Simulation summary

C4O6 in P21/c by rev-vdW-DF2 -> computed smallest direct gap 3.490 eV
triclinic Sr$_{8}$Sn$_{3}$GeP$_{8}$ in P1, No. 1, cell parameters taken from Ba$_{8}$Sn$_{3}$GeP$_{8}$ by DFT-HSE06 -> computed smallest direct gap 1.155 eV
monoclinic C$_{2}$N$_{4}$O$_{4}$Te$_{3}$ in C2/c, No. 15, at 1.5 GPa by rVV10 -> computed smallest direct gap 0.361 eV
orthorhombic Y$_{3}$InS$_{6}$ in Cmc2$_{1}$, No. 36, uniaxial strain ∥ [100]: -0.75% by Hartree-Fock -> computed smallest direct gap 9.551 eV
trigonal InGaWO$_{6}$ in P$\bar{3}$1c, No. 163, uniaxial strain ∥ [0001]: -0.5% by DFT-HSE06 -> computed smallest direct gap 4.294 eV, energy relative to the unstrained cell 0.190 meV/atom, uniaxial stress, positive in tension -0.842 GPa
tetragonal MgIn$_{2}$GeN$_{4}$ in I$\bar{4}$2m, No. 121 by r2SCAN+D3(BJ) -> computed smallest direct gap 1.248 eV
WMoS$_{3}$Se, nanosheet, +2% in-plane uniaxial strain perpendicular to the shortest lattice vector, other dimensions fixed by GW (G₀W₀@r2SCAN) -> computed smallest direct gap 2.502 eV
GaAl3P2Sb2 in Amm2, -2% uniaxial strain along [001] by DD-RSH-CAM -> computed smallest direct gap 1.137 eV
trigonal MgZn$_{3}$S$_{3}$Te in P3m1, No. 156 by DFT-r2SCAN -> computed smallest direct gap 0.845 eV
orthorhombic Ba$_{2}$HfOS$_{3}$ in Immm, No. 71, biaxial ε$_{∥}$ = +1%, (001) plane by GW (G₀W₀@r2SCAN) -> computed smallest direct gap 3.136 eV
tetragonal Ag$_{2}$InAsSe$_{4}$ in I$\bar{4}$, No. 82 by MS2 -> computed smallest direct gap 1.268 eV
theta-Al$_{2}$O$_{3}$ in C2/m, No. 12 by WC -> computed smallest direct gap 4.930 eV [measured: Al2O3 (R-3c): band gap 8.8 eV]
SrSe2 in Pnnm by DFT-PBEsol -> computed smallest direct gap 1.496 eV
orthorhombic Ge$_{2}$O$_{3}$ in Pnma, No. 62 by DFT-HSE06 -> computed smallest direct gap 4.058 eV
monoclinic Na$_{2}$HgSiSSe$_{3}$ in Cm, No. 8 by DFT-HSE06 -> computed smallest direct gap 2.202 eV, median energy of the optical transitions 6.359 eV
rock-salt GeTe, at 2 GPa by WC (remark: doubtful: the gap is so narrow that the bands may be crossed or inverted) -> computed smallest direct gap 0.105 eV
scheelite LuNbO$_{4}$ in I4$_{1}$/a, No. 88, biaxial ε$_{∥}$ = +2.4%, (001) plane by PBEsol0 -> computed smallest direct gap 6.238 eV
monoclinic W$_{4}$S$_{4}$Te$_{3}$Se in Cm, No. 8, uniaxial strain ∥ [010]: -0.8% by HSE06+D3(BJ) -> computed smallest direct gap 0.531 eV
Ruddlesden-Popper Sr$_{2}$HfO$_{4}$ by DFT-HSE06 -> computed smallest direct gap 5.466 eV
tetragonal MgZnSe$_{2}$ in I$\bar{4}$2d, No. 122 by optB86b-vdW -> computed smallest direct gap 1.873 eV
tetragonal Na$_{2}$CdSiS$_{4}$ in I$\bar{4}$2m, No. 121 by DFT-HSE06 -> computed smallest direct gap 3.519 eV
triclinic C$_{10}$H$_{8}$Cl$_{2}$F$_{2}$N$_{2}$Pt in P$\bar{1}$, No. 2, at 0.5 GPa by DFT (LDA) -> computed smallest direct gap 2.219 eV
cubic Y$_{3}$Al$_{5}$O$_{12}$ in Ia$\bar{3}$d, No. 230, cell parameters taken from Y$_{3}$Fe$_{5}$O$_{12}$ by DFT-r2SCAN -> computed smallest direct gap 4.963 eV [measured: unstrained Y3Al5O12 (Ia-3d): optical gap 6.9 eV (295 K, host exciton peak)]
orthorhombic HfZr$_{2}$TiO$_{8}$ in C222, No. 21 by evGW@r2SCAN -> computed smallest direct gap 5.901 eV